Benchmark for Ce2Sb (I4/mmm)

Volume. Measurements give 30.65 Å³/atom (293 K, diffraction). Calculations give 29.27 Å³/atom with MACE-MPA-0 (machine-learned potential), 30.31 Å³/atom with r2SCAN+rVV10, 31.06 Å³/atom with r²SCAN and 29.38 Å³/atom with GGA-PBE.

Lattice constant c. Measurements give 17.861 Å (293 K, diffraction). Calculations give 17.65 Å with GGA-PBE.

Lattice constant a. Experiment gives 4.538 Å (293 K, diffraction). Calculations give 4.469 Å with GGA-PBE.